ordered W₂Al₀.₅Ga₀.₅ in Cmmm by r2SCAN meta-GGA → volume per atom 15.5 Å³ per atom
gallium aluminum phosphide (GaAl₆P₇) in R3m by GFN1-xTB (tight binding) → wavenumber of the lowest-lying optical phonon at the Brillouin zone centre (negative if imaginary) 47.15 1/cm
C11b Cr₂Al by HSE06 hybrid DFT → average DOS within approximately ±0.2 eV of the Fermi level 0.456 states/eV per atom, mean Fermi velocity ⟨vF⟩ 5.011 10⁵ m/s
Sn2Si3C3 in Pm, +1% biaxial strain in the (100) plane by optB88-vdW → average DOS within approximately ±0.2 eV of the Fermi level 0.188 states/eV per atom
Mg2NiO3 in Immm, -0.5% uniaxial strain along [100] by PBEsol+U → net spin moment 0.00 μ_B/atom
Ga₇P₃Bi₂Sb₂ in R3m by TASK → calculated band-gap energy 0.00 eV
lanthanum iron aluminum carbide (La₂Fe₂Al₂C) in C2/m, +0.8% biaxial strain in the (001) plane by DFT-LDA → average DOS within approximately ±0.2 eV of the Fermi level 0.725 states/eV per atom, strain energy 1.171 meV/atom, mean biaxial stress (tension positive) 1.294 GPa
silver copper gold arsenide (Ag₄CuAu₃As₄) in I-42m by MACE-MPA-0 (machine-learned potential) (remark: without LO-TO splitting) → maximum zone-center phonon frequency (no LO-TO splitting) 160 1/cm
BaBiO₂I in Cmcm by DFT (PBEsol) → frequency of the highest optical mode at Γ in the computed cell 512.6 1/cm
calcium gallium oxide (Ca₂Ga₂O₅) in Fmmm by SCAN+rVV10 (remark: doubtful) → hole effective mass (harmonic mean over directions) 1.466 m_e
potassium rhodium fluoride (KRhF₆) in R-3 by PBEsol+SOC → net spin moment 0.25 μ_B/atom
iron nickel magnesium nitride (FeNi₂MgN) in P4/mmm by SevenNet-l3i5 (machine-learned potential) → volume per atom 11.2 Å³ per atom
vanadium zirconium selenide (VZr₂Se₆) in P-31m by rVV10 → volume per atom 24.3 Å³ per atom
ordered V₅In₀.₅Ga₀.₅ in C2/m, -2% biaxial strain in the (100) plane by r2SCAN meta-GGA → volume per atom 13.6 Å³ per atom
HfZrTiSe6 in P312, at 2 GPa by HSE06+D3(BJ) (remark: doubtful: the gap is so narrow that the bands may be crossed or inverted) → calculated minimum vertical band gap 1.034 eV
α-Ga₂O₃, -2.4% biaxial strain in the (10-10) plane by SevenNet-0 (machine-learned potential) → volume per atom 9.8 Å³ per atom; vs experiment: unstrained Ga2O3 (C2/m): volume = 10.44 Å³/atom (273 K, diffraction)
La₃EuPo₄ in Pm-3m by r2SCAN meta-GGA → Poisson's ratio (Voigt–Reuss–Hill average) 0.295, polycrystalline longitudinal elastic wave velocity vl 3.102 km/s, vt (polycrystal) 1.672 km/s, elastic Debye temperature θD 167.0 K
Mg₂RuIn intermetallic in Imm2 by r2SCAN meta-GGA → volume per atom 17.5 Å³ per atom
CaMgLuWO₆ in Cm, on the lattice of CaMgScWO6 by HSE06 hybrid DFT → calculated band-gap energy 0.00 eV
scheelite SrWO₄ by DFT (PBEsol) → wavenumber of the lowest-lying optical phonon at the Brillouin zone centre (negative if imaginary) 68.77 1/cm, direction-averaged optical dielectric constant 3.625, static refractive index n(0) averaged over directions 1.904, birefringence Δn (ne − no) 0.015; vs experiment: refractive index = 1.9157 (scheelite, single crystal, at 435.8 nm, along c, minimum deviation prism)
HCl in Cmc2₁, at 1 GPa by rVV10 → volume per atom 16.5 Å³ per atom; vs experiment: HCl (Cmc21) at ambient pressure: volume = 19.77 Å³/atom (diffraction)
Rb₂AuBi intermetallic in Cmcm by MACE-MPA-0 (machine-learned potential) → ΔHf -0.43 eV per atom
Ba₂SrPd₆Sn₃ intermetallic in C2/m by r2SCAN meta-GGA → volume per atom 25.4 Å³ per atom
ordered Mg₀.₂₅Cd₀.₇₅Te in C2/m by r2SCAN meta-GGA → volume per atom 28.1 Å³ per atom